DFT results

Mg<sub>4</sub>SSe<sub>2</sub>Te (space group C2/m) by r2SCAN => atomic volume 21 Å³/atom
PbV<sub>2</sub> (space group I4/mmm) by HSE06 => atomic volume 16 Å³/atom
spinel V<sub>2</sub>MgO<sub>4</sub> (space group Fd-3m), biaxially strained by +2% in the (001) plane by r2SCAN (remark: not the ground state) => atomic volume 11 Å³/atom [measured: unstrained V2MgO4 (Fd-3m): volume = 10.66 Å³/atom (diffraction)]
Ni<sub>5</sub>Cr (space group P4/mmm) by PET-OMat-S (machine-learned potential) => atomic volume 11 Å³/atom
As<sub>4</sub>Se<sub>3</sub>Te<sub>3</sub> (space group Cm), biaxially strained by -2% in the (100) plane by PET-OMAD-S+D3(BJ) (machine-learned potential) => atomic volume 23 Å³/atom
D022 Ni<sub>3</sub>Mo by EAM (force field) => atomic volume 12 Å³/atom [measured: Ni3Mo (Pmmn): volume = 11.90 Å³/atom (diffraction)]
SrMgZnGa2 (space group I-4m2), at 4 GPa by PBEsol => atomic volume 20 Å³/atom
Al<sub>2</sub>In<sub>3</sub>Ta<sub>3</sub> (space group P-62m) by vdW-DF3-opt2 => atomic volume 19 Å³/atom
ScInS2 (space group R3m) by r2SCAN => atomic volume 23 Å³/atom
Ga<sub>2</sub>CuTi (space group C2/m) by PET-OMat-S (machine-learned potential) => atomic volume 15 Å³/atom
MoW₂RuCN (space group Imm2) by r2SCAN => atomic volume 12 Å³/atom
Sn<sub>4</sub>STe<sub>3</sub> (space group C2/m) by PET-OMat-S (machine-learned potential) => atomic volume 31 Å³/atom
ScRbO<sub>2</sub> (space group P4/nmm) by PET-OMAD-S (machine-learned potential) => atomic volume 17 Å³/atom [measured: ScRbO2 (P63/mmc): volume = 14.63 Å³/atom (diffraction)]
BiBa<sub>2</sub>K<sub>2</sub>Sb (space group P-4m2) by CHGNet 0.3.0+D3(BJ) (machine-learned potential) => atomic volume 46 Å³/atom
Ag<sub>4</sub>CaP<sub>2</sub> (space group Cmmm), biaxially strained by -0.8% in the (001) plane by vdW-DF-C09 => atomic volume 18 Å³/atom
CaAg2Se2 (space group P-3m1) by vdW-DF-C09 => atomic volume 23 Å³/atom